Simulation summary

1. ZnN2H4Se in P21: optB88-vdW calculated largest gap near EF 2.674 eV, calculated energy separation between the highest filled and lowest empty states 2.674 eV
2. MgGeN2 in R3m: GGA-PBE calculated largest gap near EF 0.304 eV, calculated energy separation between the highest filled and lowest empty states 0.304 eV [experiment: MgGeN2 (Pna21): band gap 4.28 eV (film, optical transmittance)]
3. Ba2LaTaO6 in R-3, N incorporated on the O sublattice (NO), 16.7% N: HSE06@PBE calculated largest gap near EF 1.900 eV, calculated energy separation between the highest filled and lowest empty states 1.254 eV, net spin magnetisation per cell 1 μ_B, maximum local spin moment 0.266 μ_B
4. LiH in I4/mmm, Zn incorporated on the Li sublattice (ZnLi), under -1% of biaxial strain in the (001) plane, 1 in 27: MS2 calculated largest gap near EF 3.071 eV, calculated energy separation between the highest filled and lowest empty states 0.000 eV
5. B2Al3P4As in R3m: optB86b-vdW calculated largest gap near EF 0.525 eV, calculated energy separation between the highest filled and lowest empty states 0.525 eV
6. Pb2ScTaO6 in Amm2: HSE calculated largest gap near EF 3.915 eV, calculated energy separation between the highest filled and lowest empty states 3.915 eV
7. In3AlO6 in R3, neutral Al-on-In antisite (site 1 of 3), 40-atom cell: vdW-DF-C09 calculated largest gap near EF 1.692 eV, calculated energy separation between the highest filled and lowest empty states 1.692 eV
8. Rb2MnS2 in Ibam, neutral H interstitial, 30-atom cell: r²SCAN (remark: not the ground state) calculated largest gap near EF 1.484 eV, calculated energy separation between the highest filled and lowest empty states 1.484 eV